According to PBEsol, hexagonal close-packed Li (uniaxial [112̄0] strain of -1%) has a density of electronic states g(E) within roughly 0.2 eV on either side of the Fermi level of 0.491 states/eV per atom and a mean Fermi velocity ⟨v_F⟩ of 7.666 10⁵ m/s.

According to PBE, Sn4S5Se3 (R3m) (+1.6% biaxial strain in the (0001) plane, other dimensions held) has a calculated band gap of 0.69 eV. As measured, unstrained SnS1.25Se0.75 (alloy, P-3m1) has an optical gap of 1.71 eV (300 K, piezoreflectance).

According to r²SCAN, the barium zirconium titanium sulfide Ba₃ZrTi₂S₉ (P4mm, No. 99) (remark: doubtful: the gap is so narrow that the bands may be crossed or inverted) has a calculated lowest direct band-gap energy E_dir of 0.753 eV.

According to PET-OMat-S (machine-learned potential), Sn2GeTe3 (P-3m1) (+1.6% uniaxial strain along [1-100]) has an average volume per atom of 31.0 Å3/atom.

According to PBE, K2In2IClBr2 (P4mm) has a density ρ of 3.661 g cm⁻³, an average nearest-neighbour interatomic distance of 3.266 angstrom, a lattice parameter a of 5.792 angstrom, a unit-cell parameter c of 8.520 angstrom and an average of the 2 shortest interatomic distances from the K site of 3.135 angstrom.

At the LDA level, the platinum palladium silicide PtPdSi (P6̄2m, No. 189) (-1.5% isotropic strain within the (0001) plane) shows an average volume per atom of 13.9 Å3/atom.

According to PET-OMAD-S (machine-learned potential), the hafnium tungsten oxide HfWO₅ (Cm, No. 8) has a softest optical mode frequency at q = 0 (negative if unstable) of 68.38 cm⁻¹.

According to vdW-DF-C09, SiSn (Pmma) (-3.6% biaxial strain in the (100) plane, other dimensions held) has an elastic strain energy of 34.47 meV per atom and an average of the two in-plane principal stresses (tension taken as positive) of -6.067 GPa.

At the GFN1-xTB (tight binding) level, In3P2As (P3m1) shows a modulus of rigidity (Hill average) of 20.19 GPa, an E_VRH of 54.68 GPa, a single-crystal elastic constant C11 of 92.99 GPa, a single-crystal elastic constant C12 of 50.34 GPa, a single-crystal elastic constant C13 of 43.07 GPa and a single-crystal elastic constant C33 of 102.2 GPa.

At the PBE level, epsilon-TaN (P6̄2m, No. 189) ((101̄0) in-plane biaxial strain of +1.5%, no out-of-plane cell relaxation) shows a density of electronic states g(E) within roughly 0.2 eV on either side of the Fermi level of 0.104 states/eV per atom, an elastic strain energy of 11.49 meV per atom and an average of the two in-plane principal stresses (tension taken as positive) of 10.46 GPa.

At the Stillinger-Weber (force field) level, Zn₂SeTe (P3m1, No. 156) (-3.6% strain along the [0001] axis, no transverse cell relaxation) shows an elastic strain energy of 11.54 meV per atom and an applied uniaxial stress (σ > 0 for tension) of -4.167 GPa.

At the r²SCAN level, Li2ZrWO6 (R3) shows a hole effective mass m_h* harmonically averaged over directions of 2.270 m_0.

At the MACE-MPA-0+D3(BJ) (machine-learned potential) level, tetradymite-type Sb₂SeTe₂ (R3̄m, No. 166) (+2% isotropic strain within the (0001) plane) (remark: without LO-TO splitting) shows a highest-frequency Γ mode without LO–TO splitting of 173 cm⁻¹. In experiments on unstrained Sb2SeTe2 (rhombohedral tetradymite-type, R-3m), the highest zone-centre phonon is 168 cm⁻¹ (300 K, polarised micro-Raman).

According to LDA, intermetallic PdAg₂Cu₃Sn₂ (Pm, No. 6) has a ΔE_f of -0.05 eV/atom.

At the LDA level, the indium gallium nitride InGaN₂ (P4̄m2, No. 115) (+1% isotropic strain within the (001) plane) shows an elastic strain energy of 1.578 meV per atom and an average of the two in-plane principal stresses (tension taken as positive) of 1.901 GPa.

According to PBEsol, elpasolite Cs₂LiLaCl₆ (+1.5% shear deformation between [001] and [110]) (remark: doubtful) has a hole effective mass m_h* harmonically averaged over directions of 1.770 m_0.

According to HSE06@PBE, Ag5Cl3I2 (Immm) (+3% biaxial strain in the (001) plane) has a calculated lowest direct band-gap energy E_dir of 1.772 eV.

At the SCAN level, cubic perovskite SrNbO₃ (Pm3̄m, No. 221) ((001) in-plane biaxial strain of +2.4%, no out-of-plane cell relaxation) (remark: doubtful: the k-mesh, or the interpolation on it, may be too coarse) shows a N(E_F) of 0.269 states/eV per atom.

According to PBE, NbW3CrN5 (P3m1) has a density of electronic states g(E) within roughly 0.2 eV on either side of the Fermi level of 0.584 states/eV per atom and a spin polarization ratio near the Fermi energy of 26.88 %.

According to PBE, Hf₂NbC₂N (I4mm, No. 107) has a ΔE_f of -1.15 eV/atom.

At the r²SCAN level, Pd₃Ni₄Ge₄Si (I4mm, No. 107) shows a ΔE_f of -0.28 eV/atom.

According to PBE, the yttrium gallium aluminum oxide YGaAl₂O₆ (R32, No. 155) (+2% isotropic strain within the (0001) plane) has an elastic strain energy of 9.617 meV per atom and an average of the two in-plane principal stresses (tension taken as positive) of 7.363 GPa.

According to AM05, rock-salt YS has a calculated band gap of 0.00 eV. When it is measured, the band gap is 0 eV (a metal, no gap).

At the r2SCAN+D3(BJ) level, GeSnS₃Se (P3m1, No. 156) (-4.5% isotropic strain within the (0001) plane) shows a relative change in the (0001) interplanar spacing of 2.958 %.

At the AM05 level, L12 PtCu₃ shows a density of electronic states g(E) within roughly 0.2 eV on either side of the Fermi level of 0.450 states/eV per atom.

At the HSE06@PBE level, SnGe₃O₈ (Immm, No. 71) (uniaxial [010] strain of +2.4%) shows a calculated lowest direct band-gap energy E_dir of 2.865 eV.

According to PBE+D3(BJ), the tungsten rhenium selenide WReSe₄ (P2₁/m, No. 11) (at a pressure of 6 GPa) has an average volume per atom of 18.5 Å3/atom.

According to PET-MAD-S 1.6 (machine-learned potential), an atomically thin sheet of As₂Se₃ (uniaxial Δa/a_0 = +0.8%, with a the shortest lattice vector) (remark: doubtful: it relaxed to a cell whose proportions differ from the given one's by over 8%; without LO-TO splitting) has a highest-frequency Γ mode without LO–TO splitting of 285 cm⁻¹.

At the PBEsol level, Ni4Bi3Sb (P-6m2) (+1.5% uniaxial strain along [1-100]) shows an average volume per atom of 18.5 Å3/atom.

According to PET-MAD-S 1.6 (machine-learned potential), the cadmium mercury zinc telluride CdHgZnTe₃ (P3m1, No. 156) (remark: without LO-TO splitting) has a highest-frequency Γ mode without LO–TO splitting of 177 cm⁻¹.

According to r²SCAN, the cadmium manganese telluride Cd₃MnTe₄ (Pmm2, No. 25) has an average volume per atom of 34.3 Å3/atom.

At the r²SCAN level, ZrS2 (P63/mmc) (remark: doubtful) shows a density of electronic states g(E) within roughly 0.2 eV on either side of the Fermi level of 0.080 states/eV per atom.